Ti5O9 (P-1): theory against experiment

Cohesive energy
- experiment: 6.5731 eV per atom (triclinic, 0 K)
- calculated, r2SCAN meta-GGA: 6.78 eV/atom

Volume
- experiment: 10.61 Å³/atom (diffraction)
- calculated, r2SCAN meta-GGA: 10.54 Å³/atom
- calculated, r²SCANh: 10.52 Å³/atom
- calculated, HSE06 hybrid DFT: 10.58 Å³/atom
- calculated, r²SCAN+U: 10.7 Å³/atom

Formation energy
- experiment: -4319.5 kJ/mol, or -3.1978 eV/atom (formation enthalpy, 298 K)
- calculated, r²SCAN+U: -3.253 eV/atom
- calculated, r²SCANh: -3.321 eV/atom
- calculated, r2SCAN meta-GGA: -3.284 eV/atom
- calculated, HSE06 hybrid DFT: -3.156 eV/atom